NpIr₂ (Fd3̄m) was studied in r2SCAN, where its average volume per atom equals 18.1 Å3/atom. As measured, it has a volume of 17.64 Å³/atom (diffraction). Ba₄Sr₂Ca₅ (Pbam) was studied in r2SCAN, where its average volume per atom equals 54.1 Å3/atom.